Computed values

cubic Ca2Ge, +4.5% (001) biaxial strain, out-of-plane dimension fixed
functional: DFT-PBE
⟨dNN⟩: 3.216 angstrom
minimum first-shell coordination distance d_min of Ca: 3.216 angstrom
longest Ca–neighbour distance in the first coordination sphere: 3.216 angstrom

Ga6ZnSiN8 (P-42m, #111)
functional: AM05
remark: doubtful
directionally averaged hole effective mass (harmonic mean): 0.503 m_e

SnCsI2Br perovskite (P4/mmm, #123)
functional: DFT (r2SCAN)
directionally averaged hole effective mass (harmonic mean): 0.050 m_e

Co2CuGe2 (Pmma, #51), under biaxial strain of +0.8% in the (100) plane
functional: DFT-PBE
D(E) averaged from about 0.2 eV below to about 0.2 eV above EF: 0.580 states/eV per atom
degree of spin polarisation around EF: -10.72 %
maximum spin magnetic moment on a single atom: 0.400 μB
E_strain: 1.575 meV atom⁻¹
mean in-plane stress σ∥ (positive = tensile): 2.442 GPa

T2-phase NbNaO3, +1% (100) biaxial strain, out-of-plane dimension fixed
functional: DFT-PBEsol
remark: doubtful
directionally averaged hole effective mass (harmonic mean): 1.647 m_e

Ag2GaAlO4 (Pc)
functional: PBE+D4
me*: 0.28 m_e

Ti8CN3 (P2/m, #10), P = 6 GPa
functional: DFT-PBEsol
computed band gap: 0.00 eV

Mg5S2Se2Te (I4mm, #107)
functional: DFT-PBEsol
calculated density: 3.837 g/cc
⟨dNN⟩: 2.596 angstrom
a-axis length: 3.852 angstrom
c-axis lattice parameter: 27.48 angstrom
average first-shell bond length around the Mg site: 2.719 angstrom

Al3Ga2InAs6 (Cm, #8), under biaxial strain of -1% in the (001) plane
functional: DFT-PBEsol
longest Ga–neighbour distance in the first coordination sphere: 2.487 angstrom
εzz (z normal to the (001) plane): 0.558 %

Ge3Si3N8 (R3, #146), under biaxial strain of -2.4% in the (0001) plane
functional: HSE06@PBE
computed band gap: 4.68 eV

CoNiO4, sheet, +2% uniaxial strain along a shortest lattice vector, other dimensions held
functional: DFT-PBEsol
work function Φ: 7.60 eV

Mn2K2Rb2O5 (P2_1/c, #14)
functional: PBE+U
total magnetic moment per atom: 0.73 μ_B/atom

MoZrC2 (P4/mmm, #123), cell parameters taken from TaMoC2
functional: PET-MAD-S 1.6 (machine-learned potential)
G_Hill: 141.4 GPa
E_Hill: 374.1 GPa
elastic stiffness coefficient c11: 510.0 GPa
elastic stiffness coefficient c12: 391.5 GPa
elastic stiffness coefficient c13: 158.0 GPa
elastic stiffness coefficient c33: 726.5 GPa

TiGeO4 (P2_1/c, #14), cell parameters taken from SnGeO4
functional: DFT-PBE
computed band gap: 1.31 eV

Mo3WS8 (Imm2, #44), under biaxial strain of +3% in the (010) plane
functional: GFN1-xTB (tight binding)
me*: 0.73 m_e

Sc2GaAl3N6 (Cm), +1% uniaxial strain along [001]
functional: DFT (LDA)
computed minimum vertical band gap: 3.166 eV

V3Hf2N5 (R-3m, #166), under biaxial strain of +0.8% in the (0001) plane
functional: SevenNet-l3i5 (machine-learned potential)
volume per atom: 9.9 Å3/atom

cubic AlCs3F6
functional: DFT-PBEsol
lowest zone-center optical phonon frequency (negative if imaginary): -46.48 cm⁻¹
⟨ε∞⟩: 2.333
long-wavelength refractive index n∞ averaged over polarisation directions: 1.527
optical anisotropy Δn (ne − no): 0.000

GaIn2As3 (P6_3mc, #186), +1% (0001) biaxial strain, out-of-plane dimension fixed
functional: PBEsol+D3(BJ)
E_strain: 2.101 meV atom⁻¹
mean in-plane stress σ∥ (positive = tensile): 1.476 GPa

ReNbS2Se2 (P3m1, #156)
functional: DFT (LDA)
volume per atom: 18.4 Å3/atom

fluorite-type PtGa2 (Fm-3m)
functional: DFT (r2SCAN)
formation energy: -0.64 eV per atom

V2CdZnO7 (C2, #5), C2-type order, 33% pairs of dissimilar atoms
functional: DFT (r2SCAN)
remark: doubtful: it includes the strain energy of another functional's geometry
formation energy: -2.20 eV per atom

ZnTe (F-43m), at 1 GPa
functional: RPBE
volume per atom: 30.1 Å3/atom
experiment: ZnTe (F-43m) at ambient pressure: volume = 28.22 Å³/atom (diffraction)

V2Hf3N5 (R-3m, #166), +3% (0001) biaxial strain, out-of-plane dimension fixed
functional: DFT (LDA)
D(E) averaged from about 0.2 eV below to about 0.2 eV above EF: 0.545 states/eV per atom

wurtzite InN (P6_3mc, #186), under biaxial strain of -3% in the (10-10) plane
functional: DFT (LDA)
E_strain: 19.87 meV atom⁻¹
mean in-plane stress σ∥ (positive = tensile): -7.061 GPa

MnCoSn2 (P2/m)
functional: DFT (r2SCAN)
total magnetic moment per atom: 0.98 μ_B/atom

NbTiSr2O6 (P4/mmm, #123)
functional: SCAN
formation energy: -3.37 eV per atom

Cs4PF (Pmn21)
functional: optB88-vdW
remark: doubtful: it relaxed to a cell whose proportions differ from the given one's by over 8%
computed minimum vertical band gap: 0.331 eV

In4Au (C2/m, #12), under uniaxial strain of -0.8% in the [010] direction
functional: r²SCAN+rVV10
D(E) averaged from about 0.2 eV below to about 0.2 eV above EF: 0.376 states/eV per atom

CSi5 (P-6m2, #187), under biaxial strain of +0.5% in the (0001) plane
functional: DFT (LDA)
D(E) averaged from about 0.4 eV below to about 0.4 eV above EF: 0.128 states/eV per atom

AlB2-type TiB2 (P6/mmm)
functional: rev-vdW-DF2
volume per atom: 8.5 Å3/atom
experiment: volume = 8.59 Å³/atom (diffraction)

NiCo2Fe (P4/mmm, #123), under biaxial strain of +1.2% in the (001) plane
functional: SevenNet-0 (machine-learned potential)
E_strain: 3.418 meV atom⁻¹
mean in-plane stress σ∥ (positive = tensile): 4.071 GPa